First-principles data

compound  symmetry  case  lab value  functional  remark  result
AgScO2  P63/mmc  -  -  PBEsol  -  lowest Γ-point phonon frequency excluding acoustic modes (imaginary reported as negative) 42.36 cm⁻¹; ε∞ (isotropic average) 6.072; zero-frequency electronic refractive index (directional average) 2.464; optical birefringence (extraordinary minus ordinary) -0.127
indium(I) bromide  -  two-dimensional (2D) nanosheet  -  RPBE  -  electron affinity (EA) 2.31 eV
Zn2SSe  P-4m2  -1.5% strain along the [100] axis, no transverse cell relaxation  -  HSE06@PBE  -  calculated bandgap energy 2.74 eV
CoFe  Amm2  -  CoFe (CsCl type (B2), Pm-3m): saturation moment per atom = 2.35 μB (atomically ordered)  optB88-vdW  -  magnetization M 2.13 μB/atom
sodium lithium manganese oxide (Na4Li3Mn5O12)  C2/m  -  -  PBE+U  -  magnetization M 0.75 μB/atom
Co2PI  P-6m2  cell parameters taken from Mn2PI  -  vdW-DF-cx  -  D(E) averaged from about 0.2 eV below to about 0.2 eV above EF 1.299 states/eV per atom; Fermi velocity averaged over the Fermi surface 1.679 10⁵ m/s; near-EF spin polarization -61.65 %; maximum local spin moment 0.586 μB
WMo  R3  -  -  MACE-MPA-0 (machine-learned potential)  -  mean atomic volume 16.0 Å^3/atom
PZT 50/50  P4/mmm  -  -  PBEsol+U  -  calculated direct band gap 2.216 eV
strontium calcium vanadium oxide (Sr2CaV2O6)  Imm2  -  -  PBE+U  -  formation enthalpy -2.88 eV per atom
ZnSn5O6  Pm  at 2.5 GPa  -  r2SCAN+D3(BJ)  -  mean atomic volume 15.2 Å^3/atom
platinum dialuminide  I4/mcm  -  -  LDA  -  D(E) averaged from about 0.2 eV below to about 0.2 eV above EF 0.404 states/eV per atom
ZrTiN2  P4/mmm  -2.4% biaxial strain in the (001) plane  -  PBEsol  -  lowest Γ-point phonon frequency excluding acoustic modes (imaginary reported as negative) 234.3 cm⁻¹
zinc-blende CuCl  F-43m  -  band gap = 3.4 eV  GW (G0W0@PBE)  -  calculated bandgap energy 1.20 eV
Zn2PCl  P3m1  (0001) biaxial strain, ε = -0.75%  -  PBE+D3(BJ)  -  lattice constant a 3.921 Å; unit-cell parameter c 6.535 Å; calculated density 3.764 g/cc; mean nearest-neighbor separation 2.328 Å; smallest first-neighbour distance of phosphorus 2.248 Å; maximum first-shell P–neighbour separation r_max 2.273 Å
RbGaCuAs2  P-4m2  at 6 GPa  -  LDA  -  change in cell volume -10.91 %
magnesium zinc oxide (MgZnO2)  P3m1  -  -  PET-MAD-S 1.6 (machine-learned potential)  -  mean atomic volume 11.8 Å^3/atom
V2Al  P42/mnm  -1.2% biaxial strain in the (001) plane  -  r2SCAN  -  mean atomic volume 13.6 Å^3/atom
niobium tungsten vanadium oxide (NbWV2O8)  Cmm2  (100) biaxial strain, ε = -2.4%  -  PBEsol  -  magnetization M 0.18 μB/atom
hafnium tantalum nitride (HfTaN2)  P-6m2  -  -  PBE  -  formation enthalpy -1.38 eV per atom
Ru-Ni compound RuNi  P4/mmm  -  -  SevenNet-0 (machine-learned potential)  -  mean atomic volume 12.5 Å^3/atom
gallium antimonide  Cmcm  -  -  r2SCAN+D3(BJ)  -  D(E) averaged from about 0.4 eV below to about 0.4 eV above EF 0.366 states/eV per atom
Co-Ag-Cu compound Co2Ag3Cu11  P3m1  -  -  PBE  -  magnetization M 0.00 μB/atom
CaGa4O7  C2/c  +1% biaxial strain in the (001) plane  -  HSE06@PBE  -  calculated direct band gap 4.101 eV
monoclinic hafnia  -  -  a = 5.117, b = 5.175, c = 5.291 Å (on the paper's own axes), density = 10050 kg/m³ (monoclinic)  PBEsol  -  lattice constant a 5.099 Å; lattice parameter b 5.174 Å; unit-cell parameter c 5.265 Å; calculated density 10.21 g/cc; mean nearest-neighbor separation 2.073 Å; conventional-cell β 99.59 °
TiSiTaC3  Imm2  -  -  PW91  -  calculated bandgap energy 0.00 eV
3C-SiC  F-43m  -  smallest direct gap = 6.0 eV (cubic, 300 K)  LDA  -  calculated direct band gap 4.535 eV
SnZrSe2Te2  -  two-dimensional (2D) nanosheet  -  BLYP  doubtful  WF 5.37 eV
In3GaN2As2  Pmm2  -  -  r2SCAN  -  D(E) averaged from about 0.2 eV below to about 0.2 eV above EF 0.176 states/eV per atom
Si6GeSn5  P3m1  -2% biaxial strain in the (0001) plane  -  PBE  -  calculated bandgap energy 0.00 eV
cubic perovskite lanthanum manganite  -  pressure: 12 GPa  LaMnO3 (orthorhombic, Pnma) at ambient pressure: ordered moment = 3.7 μB (for Mn, 4.2 K)  r2SCAN  -  D(E) averaged from about 0.2 eV below to about 0.2 eV above EF 0.134 states/eV per atom; near-EF spin polarization 39.17 %; maximum local spin moment 3.659 μB
Co3SeGe2S  R3m  cell parameters taken from Co3SeSn2S  -  LDA  -  magnetization M 0.00 μB/atom
spinel Y2CdS4  Fd-3m  under biaxial strain of +3% in the (001) plane, other dimensions fixed  -  r2SCAN  -  harmonic average of the effective mass of holes over crystal directions 0.636 m0; elastic strain energy 19.75 meV/atom; ⟨σ∥⟩ (tension positive) 3.910 GPa